r2SCAN run on V6CrGe [Pm-3], +1.2% [001] uniaxial strain finished: volume = 13.1 A^3/atom
PBEsol run on C4H14I2CoN2O6 [P21/c] finished: total magnetic moment per atom = 0.10 μ_B/atom
PET-MAD-S 1.6 (machine-learned potential) run on Pd2Pb [P63/mmc] finished: VRH shear modulus G = 18.69 GPa, Hill-averaged Young's modulus = 53.11 GPa, c11 = 153.3 GPa, c12 = 127.4 GPa, c13 = 70.13 GPa, c33 = 172.6 GPa
HSE06 run on MgMnCoPt [P42/mmc] finished: computed band gap = 0.00 eV
HSE06 run on L21 TiFe2Si finished: computed band gap = 1.96 eV [expt.: TiFe2Si (full Heusler L2_1, Fm-3m): band gap = 0.4 eV (film, 300 K, optical absorption)]
r2SCAN run on HfZrIr2Co2Cd2 [P-4m2] finished: bulk modulus = 186 GPa
HISS run on CaMgZnSi2 [I-4m2] finished: electronic density of states near the Fermi level (within about 0.2 eV) = 0.147 states/eV per atom, VRH shear modulus G = 42.10 GPa, Hill-averaged Young's modulus = 104.1 GPa, c11 = 130.5 GPa, c12 = 27.51 GPa, c13 = 31.56 GPa
r2SCAN run on Mo5Co3Ni2 [Cm], at p = 10 GPa finished: volume = 12.4 A^3/atom
r2SCAN run on MnNi10 [C2/m], +1.2% [010] uniaxial strain finished: electronic density of states near the Fermi level (within about 0.4 eV) = 0.974 states/eV per atom, spin polarization near EF = -67.36 %, maximum site-projected spin moment = 3.518 μB
r2SCANh run on Sr2NCl [Fd-3m] finished: computed band gap = 2.29 eV
PBEsol run on La2YMn4Sn4 [Immm], at p = 4 GPa (remark: not the ground state) finished: computed band gap = 0.00 eV
MACE-MPA-0 (machine-learned potential) run on BaAgBiS3 [P21/m] finished: VRH shear modulus G = 19.32 GPa, Hill-averaged Young's modulus = 50.35 GPa, Poisson's ratio νH in the Hill approximation = 0.303, longitudinal acoustic velocity (polycrystalline average) = 3.492 km s⁻¹, shear sound speed (polycrystalline) = 1.856 km s⁻¹, θD from elastic constants = 205.4 K